the (1 0 0) Ga2AlSb3 surface (I-4m2) (d_slab = 8.8 Å) was studied in HSE06@PBE, where its computed Eg equals 1.21 eV.
An aluminum dopant on a germanium site (Al(Ge)) in a sheet of SnGeSSe3 (with 25% aluminum) was studied in r2SCAN, where its geometric thickness (center to center of the outermost atoms) equals 3.207 Å, its average bond length at the dopant site (6 nearest neighbors) equals 2.555 Å and its per-atom area change ΔA/A0 equals -1.331 %.
Within r2SCAN, the (11-20) wurtzite CdTe surface (P6_3mc) (d_slab = 11.6 Å) (remark: doubtful: it includes the strain energy of another functional's geometry) is found to have a surface energy of 0.24 J m-2.
A nanosheet of NiPSe2S was studied in optB86b-vdW (remark: not the ground state), where its electron work function equals 5.17 eV.
A sheet of 1T-TiSe2 (P-3m1) (1 layer) was studied in rev-vdW-DF2, where its E_form equals -1.07 eV atom⁻¹.
As measured, HgTe (F-43m) has a bulk modulus of 42.3 GPa. Within PBEsol+D3(BJ), zinc-blende HgTe is found to have a K0 of 48 GPa.
In experiments on ZnTe (F-43m), the volume is 28.08 Å³/atom (diffraction). ZnTe (F-43m) was studied in LDA, where its atomic volume equals 27.3 Å^3/atom.
A germanium dopant on a carbon site (Ge(C)) in NaCl-type HfC (1 out of 16) was studied in PBEsol, where its ΔE_sub equals 3.16 eV.
ScTaPb2Ge2 (C2) was studied in LDA (remark: doubtful: it includes the strain energy of another functional's geometry), where its E_form equals -0.06 eV atom⁻¹.
A phosphorus dopant on a sulfur site (P(S)) (next to 3 Cd and 1 Mn) in Cd2MnS3 (P3m1) (1 out of 12) was studied in PBEsol (remark: not the ground state; doubtful: it includes the strain energy of another functional's geometry), where its ΔE_sub equals 1.91 eV.
YScInN3 (P3m1) was studied in MACE-MPA-0+D3(BJ) (machine-learned potential), where its atomic volume equals 12.8 Å^3/atom.
A neutral nitrogen vacancy (V(N)) in InGaNAs (P3m1) (36-atom host supercell) was studied in PBEsol, where its maximum displacement of a host atom from its unrelaxed position equals 0.574 Å.
LaO (F-43m) was studied in MACE-MPA-0 (machine-learned potential), where its atomic volume equals 21.7 Å^3/atom.
The (100) surface of NaAgO2 (C2/m) (8.4 Å film) was studied in PBEsol+D3(BJ), where its E_vac − E_VBM equals 5.38 eV.
Experimentally, VSi2 (P6422) has a volume of 12.82 Å³/atom (diffraction). Within PBE, hexagonal VSi2 is found to have an atomic volume of 12.9 Å^3/atom.
Sb substituting for W in WMoTe4 (P21/m) (1 in 4) was studied in rVV10, where its mean density of states in a window of roughly ±0.4 eV centred on EF equals 0.430 states/eV per atom.
Zn2SnO4 (Pbam) was studied in PBE, where its computed Eg equals 1.16 eV.
zinc-blende InSb was studied in r2SCAN, where its ω_max(Γ) of the simulation cell equals 168.2 cm^-1.
ordered Ge0.8Sn0.1Si0.1 (Cm) was studied in PET-MAD-S 1.6 (machine-learned potential), where its E_form equals 0.02 eV atom⁻¹.
A neutral O vacancy (next to 1 Hf and 2 Ti) in HfTi2VO8 (Cmmm) (24-atom cell) was studied in LDA (remark: doubtful), where its mean density of states in a window of roughly ±0.4 eV centred on EF equals 0.420 states/eV per atom and its spin polarisation near the Fermi level equals 72.59 %.
Measurements on bulk SnS2 (4-layer polytype, P63mc) find a band gap of 2.22 eV (optical absorption). Within HSE06+D3(BJ), a nanosheet of 4H-SnS2 (4-layer-thick film) is found to have a computed Eg of 2.07 eV.
Within PBEsol, a cerium dopant on a silicon site (Ce(Si)) in β-Si3N4 (1 out of 12) is found to have a ΔE_sub of 2.91 eV.
Within LDA, the (0 1 0) Rb2CaHfSe4 surface (C2/m) (d_slab = 6.1 Å) is found to have an electron work function of 3.77 eV.
Within HSE06@PBE, a nanosheet of Ga3Se2S (Cm) (number of layers: 1) is found to have a computed Eg of 2.98 eV.